First-principles data

In experiments on Ba2GdInSe5 (Cmc21), the band gap is 2.24 eV (diffuse reflectance). With DFT-HSE06, we obtain for orthorhombic Ba2GdInSe5 (Cmc21) a computed band gap E_g of 2.01 eV.
Calculations on tetragonal Pd2PtCu5 (I4/mmm) with DFT-r2SCAN yield an electronic DOS at the Fermi energy of 0.34 per eV per atom.
Calculations on rhombohedral RbRu(NH3)6(ClO4)2Cl2 (R-3) with r²SCAN+rVV10 yield a Ru magnetic moment of 0.71 μ_B.
Calculations on BaSrInWO6 (C2/c) with DFT-HSE06 yield a computed smallest direct band-gap energy E_g,dir of 1.65 eV.
Calculations on rhombohedral LaAg6F12 (R-3) with DFT-r2SCAN yield a net magnetization of 0.16 Bohr magnetons per atom.
With DFT-r2SCAN, we obtain for YScMg (Cmcm) a number of 4d electrons per yttrium atom in filled states of 2.5, an occupied Y 4d band centre relative to E_F of -1.09 eV, a number of 3d electrons per scandium atom in filled states of 1.8 and an occupied Sc 3d band centre relative to E_F of -0.87 eV.
Calculations on orthorhombic Ti5TaRu6 (Immm) with DFT-r2SCAN yield a DOS(E_F) (with SOC) of 0.24 per eV per atom and an E_coh (SOC) of 6.39 eV/atom.
With r²SCAN shifted to the HSE06 gap, we obtain for LuScO3 (P63cm) an ordinary-ray index of refraction at a wavelength of 589 nm of 1.96 and a n (E ∥ c, λ = 589 nm) of 2.00.
With DFT-r2SCAN, we obtain for tetragonal La2NiPt4Ga3 (P-4m2) (remark: metallic, and in good metals electrons carry most of the heat) a longitudinal wave speed c_L of 3.92 km/s, a transverse sound velocity of 1.67 km/s, a Debye-averaged speed of sound of 1.88 km/s, a Debye temperature θ_D of 210 K and a minimum lattice thermal conductivity of 0.57 W/mK.
With DFT-r2SCAN, we obtain for orthorhombic La2Pd6GaSi (Pmmn) a CIELAB lightness L* of 78, a CIE 1976 a* coordinate of 1, a colour coordinate b* of 7 and a chroma C* of 7.
With DFT-r2SCAN, we obtain for Y3SeS2 (Immm) an electronic DOS at the Fermi energy of 0.46 per eV per atom.
Calculations on triclinic ordered CuIn0.5Al0.5Se0.5S1.5 (P1) with DFT-r2SCAN yield an E_form of -0.76 eV/atom.
With DFT-HSE06, we obtain for hexagonal PrZn3P3 (P63/mmc) (remark: 4f levels left out) a computed band gap E_g of 0.46 eV.
With DFT-r2SCAN, we obtain for the 121Sb Mössbauer spectrum of Nb2VSb (Ama2) a Sb isomer shift relative to InSb of 3.34 mm/s, an e²qQ for Sb of 1.32 mm/s, a principal EFG component V_zz at the Sb site of -3.00 ×10²¹ V/m² and an antimony electric field gradient (EFG) asymmetry parameter of 0.22.
Calculations on Tl3MnSn2Se6 (C2/m) with r²SCAN+rVV10 yield a shortest Mn–Se bond length of 2.70 Å, a shortest Sn–Se bond length of 2.77 Å and a shortest Tl–Se bond length of 3.22 Å.
With r²SCAN+U, we obtain for triclinic K6NiSi2O8 (P-1) an energy above the ground-state hull of 27 meV atom⁻¹ and a mass per unit volume of 2.78 g/cm³.